Calculated properties

rev-vdW-DF2 run on N (P2₁, #4), pressurized to 2 GPa finished: atomic volume = 16 A^3/atom
DFT-r2SCAN run on VMoB2 (Amm2) finished: atomic volume = 10 A^3/atom
DFT-PBEsol run on FeRh₈ (I4/mmm, #139) finished: atomic volume = 13 A^3/atom
DFT-PBEsol run on TlNO₂ (P3₁21, #152), (0001) biaxial strain, ε = +2.4% finished: atomic volume = 16 A^3/atom
CHGNet 0.3.0 (machine-learned potential) run on Mn₂VSi (P4/mmm, #123), (001) biaxial strain, ε = +1.5% (remark: doubtful: it relaxed to a cell whose proportions differ from the given one's by over 8%) finished: atomic volume = 12 A^3/atom
HSEsol run on In₂Mn₃Si (Cmmm, #65) (remark: doubtful) finished: atomic volume = 18 A^3/atom
DFT-PBEsol run on beta-quartz GeO₂ finished: atomic volume = 16 A^3/atom [experiment: GeO2 (P42/mnm): volume = 9.26 Å³/atom (diffraction)]
WC run on δ-VPO₅, +1% axial strain in the [001] direction finished: atomic volume = 12 A^3/atom [experiment: unstrained VPO5 (Pnma): volume = 11.87 Å³/atom (diffraction)]
DFT-PBEsol run on LiICl₂ (P6₃/mmc, #194), pressurized to 0.5 GPa finished: atomic volume = 26 A^3/atom
DFT-PBEsol run on CuZn₂La₂ (C2/m, #12) finished: atomic volume = 22 A^3/atom
DFT-PBEsol run on Mn₂PbF₆ (P3̄1m, #162) finished: atomic volume = 15 A^3/atom
DFT-PBEsol run on GaCuLa (P6₃/mmc, #194) finished: atomic volume = 21 A^3/atom